orthorhombic MoO3: theory against experiment

Volume: calculated: rev-vdW-DF2 12.77 Å³/atom; hybrid DFT (HSE06) 12.98 Å³/atom; DFT-PBEsol 13.82 Å³/atom; r²SCAN0 12.89 Å³/atom; HSE12s+SOC 12.79 Å³/atom; DFT (LDA) 11.88 Å³/atom; DFT (r2SCAN) 13 Å³/atom; r²SCANh 12.96 Å³/atom; r²SCAN+D4 12.57 Å³/atom; PET-MAD (a learned potential that was trained on r²SCAN), at its own relaxed structure and not DFT's 12.8 Å³/atom; r²SCAN+rVV10 12.36 Å³/atom; vdW-DF-C09 12.31 Å³/atom; optB86b-vdW 12.77 Å³/atom; MS2 13.56 Å³/atom | experiment: 12.69 Å³/atom (diffraction)
Cohesive energy: calculated: DFT (r2SCAN) 5.58 eV/atom; r²SCAN+rVV10 5.71 eV/atom; the RPA on formation and cohesion (on PBEsol's orbitals) 5.25 eV/atom; RPA, on the r²SCAN+rVV10 structure 5.31 eV/atom; diffusion Monte Carlo, on the r²SCAN+rVV10 structure 5.4 eV/atom | experiment: 2136 kJ/mol, or 5.535 eV per atom (orthorhombic, atomization energy at 0 K); 5.5367 eV per atom (rhombic, 0 K)
Static dielectric constant: calculated: r²SCAN and r²SCAN+rVV10 15.5; r²SCAN+D4 15.1; r²SCAN+rVV10 15.5 | experiment: 20 (300 K, average over directions); 35 (298 K); 18 (298 K, at 1-40 kHz); 17 (at 1 kHz)